Simulation summary

matlockite-type BaFI (P4/nmm) was studied in HSE06@PBE, where its calculated smallest direct gap equals 4.812 eV.
ZrO2 (P42/nmc) (+2% uniaxial strain along [110]) was studied in PBEsol, where its mean transverse strain equals -0.370 %.
Within PBEsol, Ca3Al2Si2 (Immm) is found to have an elastic Debye temperature of 460.0 K.
Within HSE06@PBE, MgZn2O3 (I-4m2) is found to have a calculated smallest direct gap of 3.237 eV. Experiment gives MgZn2O3 (alloy, P63mc) a band gap of 3.99 eV (film, optical transmission).
fluorite CdF2 (Fm-3m) was studied in PBEsol (remark: without LO-TO splitting), where its highest zone-center phonon frequency equals 303 cm⁻¹. In experiments on it, the highest zone-centre phonon is 315 cm⁻¹ (300 K, Raman scattering).
CaGaSiH (P3m1) (+3% biaxial strain in the (0001) plane, other dimensions held) was studied in PBEsol, where its shortest distance from Ca to its first shell of neighbours equals 2.429 Å and its longest distance from Ca to its first shell of neighbours equals 2.429 Å.
rock-salt SrS (Fm-3m) was studied in PBE0@PBE, where its calculated band gap equals 4.2 eV. Experiment gives SrS (Fm-3m) a band gap of 4.3 eV (face-centred cubic).
hexagonal WC (P-6m2) (at 7.5 GPa) was studied in PBEsol, where its resistivity times mean free path, ρλ (along c) equals 27.12 10⁻¹⁶ Ω m².
tetragonal YC2 (I4/mmm) was studied in PBE, where its density of states within about 0.2 eV of the Fermi level equals 0.250 states/eV per atom and its mean Fermi velocity equals 9.621 10⁵ m/s.
Within PET-MAD-S 1.6 (machine-learned potential), Mo2SiP (P-6m2) is found to have a bulk modulus of 197 GPa.
ordered Hg0.5Zn0.5S (P63mc) was studied in HSE06@PBE, where its calculated smallest direct gap equals 1.470 eV.
wurtzite CdTe (at 1.5 GPa) was studied in PBEsol (remark: without LO-TO splitting), where its highest zone-center phonon frequency equals 154 cm⁻¹. When CdTe (F-43m) at ambient pressure is measured, the highest zone-centre phonon is 141 cm⁻¹ (Raman scattering).
Within PBE0, ordered AlAs0.5P0.5 (P-4m2) is found to have a calculated band gap of 2.6 eV.
Within PBEsol, CrB-type NiB (-1.6% biaxial strain in the (100) plane) is found to have a volume of 8 Å³ per atom. Experiment gives unstrained NiB (Cmcm) a volume of 8.02 Å³/atom (diffraction).
Within PBE, rock-salt CaS (Fm-3m) (+0.75% biaxial strain in the (001) plane) is found to have a volume of 24 Å³ per atom. In experiments on unstrained CaS (Fm-3m), the volume is 23.03 Å³/atom (diffraction).
ferroelectric NaNO2 (-1% biaxial strain in the (010) plane) was studied in LDA, where its volume equals 12 Å³ per atom. As measured, unstrained NaNO2 (Imm2) has a volume of 13.92 Å³/atom (diffraction).